Calculated properties

Crystal & Symmetry & Case & Theory & Remark & Result & experimental value \\
\hline
hexagonal WO3 & No. 191 & - & r2SCAN meta-GGA & - & bulk modulus 195 GPa & WO3 (P21/c): bulk modulus = 27 GPa \\
Ta2NbAl9 & No. 12 & - & r2SCAN meta-GGA & - & ρ 6.169 g cm⁻³; mean distance to the closest neighbouring atom 2.708 Å; lattice constant a 13.79 Å; lattice parameter b 5.420 Å; lattice parameter c 5.050 Å; conventional unit cell angle β 95.70 deg & - \\
LiNbO2 & No. 194 & at a pressure of 1.5 GPa & r2SCAN meta-GGA & - & lattice constant a 2.897 Å; lattice parameter c 10.38 Å; ρ 5.802 g cm⁻³; mean distance to the closest neighbouring atom 2.110 Å; minimum first-shell distance around Li 2.102 Å; longest Li–neighbour distance in the first coordination sphere 2.102 Å & LiNbO2 (P63/mmc) at ambient pressure: a = 2.9, c = 10.46 Å (experimental value quoted from earlier work) \\
Fe2Pt3 & R-3m & -1.5% biaxial strain in the (0001) plane, other dimensions held & DFT-LDA & - & net magnetization 0.93 μB/atom & - \\
Sr2TiCrO6 & No. 123 & - & GGA-PBEsol & - & ρ 5.418 g cm⁻³; mean distance to the closest neighbouring atom 2.069 Å; lattice constant a 3.842 Å; lattice parameter c 7.706 Å; mean Cr-site bond distance (CN = 6) 1.912 Å & - \\
AgNi2Al & No. 156 & -2.4% equibiaxial strain in (10-10) & GGA-PBE & - & lattice parameter c 8.162 Å; ρ 7.863 g cm⁻³; mean distance to the closest neighbouring atom 2.491 Å; minimum first-shell distance around Al 2.416 Å; longest Al–neighbour distance in the first coordination sphere 2.781 Å; strain along the (10-10) plane normal 2.544 % & - \\
O3-NaCoO2 & R-3m & +2% uniaxial strain along [1-100] & GGA-PBEsol & without LO-TO splitting & top zone-centre optical mode 570 cm^-1 & unstrained NaCoO2 (R-3m): highest zone-centre phonon = 586 cm⁻¹ (powder, Raman scattering) \\
Ba2AuAlCl8 & No. 99 & - & PBE+D3(BJ) & - & volume 26.9 Å³/atom & - \\
Sn2ZrTiO6 & No. 38 & -0.75% equibiaxial strain in (001) & GGA-PBE & - & computed E_gap 2.07 eV & - \\
NaLaRu2O6 & No. 123 & - & GGA-PBE & - & ρ 6.298 g cm⁻³; mean distance to the closest neighbouring atom 2.101 Å; lattice constant a 3.970 Å; lattice parameter c 7.698 Å; mean Na-site bond distance (CN = 12) 2.869 Å & - \\
Bi2GaInS6 & No. 187 & - & HSE06@PBE & - & computed E_gap 0.92 eV & - \\
Zn2InAl3O8 & No. 166 & - & WC & - & average electron effective mass 0.29 m₀ & - \\
MnCoNi6 & No. 166 & at a pressure of 4 GPa & GGA-PBEsol & - & dilatation ΔV/V -1.863 % & - \\
TiSnS4 & No. 8 & -2% equibiaxial strain in (100) & r2SCAN+D3(BJ) & - & computed E_gap 0.23 eV & - \\
wurtzite GaSb & - & - & GGA-PBE & - & volume 30.0 Å³/atom & - \\
Li2TiMoO6 & No. 146 & +3% equibiaxial strain in (11-20) & GGA-PBEsol & doubtful & directionally averaged hole effective mass (harmonic mean) 2.215 m₀ & - \\